Simulation summary

delta-titanium nitride, under 1.5 GPa pressure by DFT-r2SCAN -> bulk resistivity at room temperature 16.4 uOhm cm [measured: TiN (Fm-3m) at ambient pressure: resistivity = 25 μΩ cm (bulk)]
hcp Y in P63/mmc by DFT-r2SCAN -> bulk resistivity at room temperature 60.8 uOhm cm [measured: resistivity = 55.6 μΩ cm (hcp, 298 K)]
D022 TiAl3 in I4/mmm by DFT-r2SCAN -> bulk resistivity at room temperature 9.5 uOhm cm [measured: TiAl3 (I4/mmm): resistivity = 20 μΩ cm (film, approximate value)]
rocksalt lanthanum monotelluride by DFT-r2SCAN -> bulk resistivity at room temperature 30.3 uOhm cm [measured: resistivity = 50 μΩ cm (NaCl type)]
epsilon-titanium hydride, under 5 GPa pressure by DFT-PBEsol -> bulk resistivity at room temperature 19.8 uOhm cm [measured: TiH2 (Fm-3m) at ambient pressure: resistivity = 71 μΩ cm (polycrystal, 298 K, AC impedance at 10 Hz)]
orthorhombic Al6NbW in Cmmm by DFT-r2SCAN -> bulk resistivity at room temperature 47.7 uOhm cm
cubic CdMg2 in Fm-3m by DFT-r2SCAN -> bulk resistivity at room temperature 6.7 uOhm cm
tetragonal CNTaTi in P4/mmm by DFT-PBEsol -> bulk resistivity at room temperature 17.5 uOhm cm
alpha-tantalum hemicarbide, under uniaxial strain of +3% in the [0001] direction by DFT-r2SCAN -> bulk resistivity at room temperature 16.3 uOhm cm [measured: unstrained Ta2C (P-3m1): resistivity = 49 μΩ cm (293 K)]
trigonal CHf2N2W in P3m1, fixed Nb2WCN2 cell by DFT-PBEsol -> bulk resistivity at room temperature 34.5 uOhm cm
hexagonal beryllium in P6_3/mmc by DFT-r2SCAN (remark: doubtful) -> bulk resistivity at room temperature 3.1 uOhm cm [measured: resistivity = 4 μΩ cm (298 K, conductivity)]
tetragonal CaCu2Si2 in I4/mmm by DFT-PBEsol -> bulk resistivity at room temperature 8.4 uOhm cm
rocksalt tantalum carbide by DFT-r2SCAN -> bulk resistivity at room temperature 19.8 uOhm cm [measured: resistivity = 25 μΩ cm (298 K)]
PdTe2 in P-3m1 by DFT-PBEsol -> bulk resistivity at room temperature 17.8 uOhm cm [measured: resistivity = 23 μΩ cm (single crystal, 295 K, electrical transport)]
Pt in Fm-3m by DFT-r2SCAN -> bulk resistivity at room temperature 10.6 uOhm cm [measured: resistivity = 9.81 μΩ cm (bulk)]
tetragonal C2HfTa in P4/nmm, fixed HfZrC2 cell by DFT-PBEsol -> bulk resistivity at room temperature 48.5 uOhm cm